{"formula": "TiMo2GaC2", "sg": "P6_3/mmc", "case": "neutral Ga-on-Ti antisite defect, 48-atom cell, from the pure elements", "xc": "DFT-PBEsol", "formation energy E_f [eV]": 5.35}
{"formula": "MoVSeTe3", "sg": "C2/m", "case": "nanosheet, 3 layers", "xc": "rVV10", "cleavage energy E_cl [J m⁻²]": 0.51}
{"formula": "BaClBr", "sg": "Pnma", "xc": "Hartree-Fock", "computed largest spacing between adjacent energy levels near the Fermi level [eV]": 12.79, "computed HOMO-LUMO gap [eV]": 12.79}
{"formula": "Sr8Sb5Te", "sg": "I-4", "case": "Ge atom occupying a Sb lattice site (site 1 of 2), 1 in 10", "xc": "DFT-HSE06", "energy of substitution [eV]": 2.08}
{"formula": "Nb3Te4", "sg": "P6_3/m", "case": "Zr atom occupying a Nb lattice site, 1 in 12", "xc": "DFT-HSE06", "average DOS within approximately ±0.4 eV of the Fermi level [states/eV per atom]": 0.267}
{"formula": "elemental silicon", "sg": "C2/m", "measured": "Si (Fd-3m): volume 20.02 Å³/atom (300 K, diffraction)", "xc": "DFT-r2SCAN", "volume [Å3/atom]": 21.6}
{"formula": "Sr2PdCuAs2 (11-20)", "sg": "P-6m2", "case": "6.3 Å film", "xc": "HSEsol", "computed VBM–CBM gap [eV]": 0.00}
{"formula": "LuPt5As", "sg": "P4/mmm", "xc": "AM05", "average DOS within approximately ±0.4 eV of the Fermi level [states/eV per atom]": 0.264}
{"formula": "LiAuP2", "sg": "C2/m", "xc": "PET-OMat-S (machine-learned potential)", "volume [Å3/atom]": 19.7}
{"formula": "La2Pt2Au (100)", "sg": "P4/mbm", "case": "11.5 Å film", "xc": "DFT-HSE06", "remark": "doubtful", "average DOS within approximately ±0.2 eV of the Fermi level [states/eV per atom]": 0.495}
{"formula": "Zr6SnBi2 (10-10)", "sg": "P-62m", "case": "13.3 Å film", "xc": "DFT-HSE06", "average DOS within approximately ±0.2 eV of the Fermi level [states/eV per atom]": 0.642}
{"formula": "Sc2Hf2Co3", "sg": "R-3m", "case": "Zr substituting for Sc, 1 in 8", "xc": "DFT-r2SCAN", "energy of substitution [eV]": 0.19}
{"formula": "GST-124", "sg": "R3m", "case": "Si atom occupying a Te lattice site (next to 6 Sb), 1 in 28", "xc": "r2SCAN+rVV10", "energy of substitution [eV]": 1.44}
{"formula": "HfSnSSe3", "sg": "Pm", "case": "nanosheet, 3 layers", "xc": "r2SCAN+rVV10", "ionization potential [eV]": 6.24}
{"formula": "SrPdNiAl5", "sg": "Imm2", "xc": "DFT-r2SCAN", "formation energy from the elements [eV per atom]": -0.58}
{"formula": "NbSn2 (100)", "sg": "I4/mmm", "case": "3.6 Å film", "xc": "AM05", "electron work function [eV]": 4.04}
{"formula": "TiPt4Se10", "sg": "P-3m1", "case": "Bi atom occupying a Pt lattice site (site 1 of 2), 1 in 12", "xc": "HSE06+D3(BJ)", "average DOS within approximately ±0.4 eV of the Fermi level [states/eV per atom]": 0.162}
{"formula": "wolframite indium orthotantalate", "case": "Zn atom occupying an In lattice site, 12.5% Zn", "xc": "DFT-PBEsol", "remark": "doubtful: the moment doesn't fit the electron count, so bands are partly filled on this k-mesh", "total magnetic moment per cell [μ_B]": 0.852, "largest local magnetic moment (spin contribution) [μ_B]": 0.083}
{"formula": "Ge2Si3C3", "sg": "Amm2", "case": "neutral C vacancy (site 2 of 2), 32-atom cell", "xc": "DFT (LDA)", "average DOS within approximately ±0.4 eV of the Fermi level [states/eV per atom]": 0.152}
{"formula": "CaRhSb2 (101)", "sg": "P4/nmm", "case": "7.9 Å film", "xc": "DFT-PBEsol", "γ_surf [J m⁻²]": 0.67}
{"formula": "SrLaIn", "sg": "P6_3/mmc", "case": "neutral In-on-Sr antisite defect, 36-atom cell", "xc": "DFT-r2SCAN", "avg. 1NN radial relaxation around the defect (+ outward, − inward) [Å]": -0.058, "largest displacement of a host atom [Å]": 0.242}
{"formula": "Au2Ag6Sb", "case": "(010)-oriented film, about 13 Å thick (on the ordered crystal's own axes), with Hg for the outermost Ag", "xc": "DFT-PBEsol", "avg. NN distance r_NN [Å]": 2.868, "vertical distance between the top and bottom atoms [Å]": 12.59, "substituent–host nearest-neighbor distance in the film [Å]": 2.950}
{"formula": "BaMg2PNO8", "sg": "P3", "xc": "DFT-PBEsol", "formation energy from the elements [eV per atom]": -2.11}
{"formula": "Sc2SbAsO6", "sg": "Pm", "xc": "DFT-PBEsol", "volume [Å3/atom]": 14.4}
{"formula": "Nb3Mo5", "sg": "Im-3m", "xc": "SCAN+rVV10", "formation energy from the elements [eV per atom]": -0.12}
{"formula": "ScIr2In", "sg": "Fm-3m", "case": "neutral Sc-on-In antisite, 32-atom cell", "xc": "DFT-r2SCAN", "remark": "doubtful: the average over energy may be far from the value at the Fermi level itself, and can even change the other way", "average DOS within approximately ±0.4 eV of the Fermi level [states/eV per atom]": 0.256}
{"formula": "Sr2ZnSbP", "sg": "Ima2", "xc": "DFT-r2SCAN", "harmonic mean of the directional hole effective masses [mₑ]": 0.362, "energy relative to the composition-weighted average of Sr2ZnSb2 and Sr2ZnP2 in their Ibam forms [meV atom⁻¹]": 39.51}
{"formula": "SrLaIr2Ge4 (010)", "sg": "Amm2", "case": "8.8 Å film", "xc": "optB88-vdW", "remark": "doubtful: it includes the strain energy of another functional's geometry", "γ_surf [J m⁻²]": 1.28}
{"formula": "Hf2AlN MAX phase", "sg": "P6_3/mmc", "case": "neutral N-on-Al antisite defect, 32-atom cell, from the pure elements", "xc": "rev-vdW-DF2", "remark": "doubtful: it includes the strain energy of another functional's geometry", "formation energy E_f [eV]": 1.01}
{"formula": "P2WO8", "sg": "P-3m1", "xc": "HSEsol", "remark": "doubtful", "harmonic mean of the directional hole effective masses [mₑ]": 5.852}
{"formula": "HgPbO3", "sg": "R-3", "xc": "DFT-PBEsol", "volume [Å3/atom]": 14.5}
{"formula": "ordered Mg0.5Zn0.125Cd0.375S", "sg": "P1", "xc": "PET-OMat-S (machine-learned potential)", "formation energy from the elements [eV per atom]": -1.05}